Q: What does PBEsol give for RhIrO4 (rhodium iridium oxide) (Cmmm, orthorhombic)?
A: The a-axis length is 6.297 angstrom, the cell length b is 6.351 angstrom, the lattice constant c is 3.117 angstrom, the density is 9.567 g/cm^3, the average nearest-neighbour interatomic distance is 1.945 angstrom and the min. Rh–1NN distance is 1.967 angstrom.

Q: What does PBE give for InGaCuO4 (indium gallium copper oxide) (R3m, rhombohedral)?
A: The atomic volume is 12.1 Å^3/atom.

As measured, VO2 (P42/mnm) has a density of 4.65 g/cm³ (C4 (rutile type)) and a = 4.555, c = 2.851 Å (rutile, metallic phase, above 340 K).
Task: estimate the PBEsol result for rutile VO2.
Answer: density 4.777 g/cm^3, average nearest-neighbour interatomic distance 1.904 angstrom, a-axis length 4.536 angstrom, lattice constant c 2.803 angstrom and ⟨d_NN⟩ (V site, 6-fold coordination) 1.909 angstrom

Q: What does PBE give for CoNiGeSi (P2_1, monoclinic)?
A: The E_f is -0.32 eV per atom.

Task: estimate the Stillinger-Weber (force field) result for Hg3S2Se (P3m1, trigonal) (at p = 2 GPa).
Answer: lowest zone-center optical phonon frequency (negative if imaginary) 42.03 cm⁻¹

Task: estimate the r²SCAN+rVV10 result for EuFe2PAs (I4mm, tetragonal) ([100] axis strained uniaxially by -2.4%) (remark: doubtful).
Answer: average DOS within approximately ±0.2 eV of the Fermi level 0.853 states/eV per atom and spin polarization P close to the Fermi level 21.19 %

Task: estimate the rev-vdW-DF2 result for ScGe2InTe5 (P3m1).
Answer: atomic volume 29.0 Å^3/atom

Q: What does SevenNet-l3i5 (machine-learned potential) give for intermetallic CuCo2Ni (I4/mmm, tetragonal)?
A: The G_Hill is 83.55 GPa, the Young's modulus E in the Hill approximation is 224.6 GPa, the elastic stiffness constant C11 is 286.0 GPa, the elastic stiffness constant C12 is 214.9 GPa, the elastic stiffness constant C13 is 208.4 GPa and the elastic stiffness constant C33 is 333.1 GPa.

Task: estimate the PW91 result for a 2D sheet of In2Ga2SSe3 (in-plane ε_xx = ε_yy = +2.4%) (remark: doubtful).
Answer: ionization energy 6.01 eV

Q: What does GFN1-xTB (tight binding) give for Ge3Si7 (R3m, rhombohedral) (+1.6% (010) biaxial strain) (remark: doubtful)?
A: The average electron effective mass is 0.36 m_e.

When ZnV2O6 (C2/m) at ambient pressure is measured, the smallest direct gap is 2.6 eV (powder, diffuse reflectance).
Task: estimate the HSE06+D3(BJ) result for ZnV2O6 (C2) (at 10 GPa).
Answer: computed minimum direct band gap 3.563 eV

Q: What does PBE give for ceria (CeO2) ([110] axis strained uniaxially by +1%)?
A: The E(ε) − E(0) is 0.594 meV/atom and the longitudinal stress in uniaxial tension (+) or compression (−) is 1.497 GPa.

Task: estimate the LDA result for BiSbTe3 (P2_1/m, monoclinic) (-0.5% (001) biaxial strain) (remark: doubtful: the gap is so narrow that the bands may be crossed or inverted).
Answer: computed band gap 0.11 eV

Q: What does SevenNet-0 (machine-learned potential) give for PbHg2ZnTe4 (lead mercury zinc telluride) (Pmm2, orthorhombic)?
A: The lowest zone-center optical phonon frequency (negative if imaginary) is 17.08 cm⁻¹.

Task: estimate the r2SCAN result for intermetallic IrAg (P-6m2, hexagonal) (remark: doubtful: it includes the strain energy of another functional's geometry).
Answer: E_f 0.37 eV per atom

Task: estimate the r2SCAN result for Ba2ZrTiO6 (Pmm2) (remark: doubtful).
Answer: reciprocal of the direction-averaged inverse hole effective mass 1.334 m_e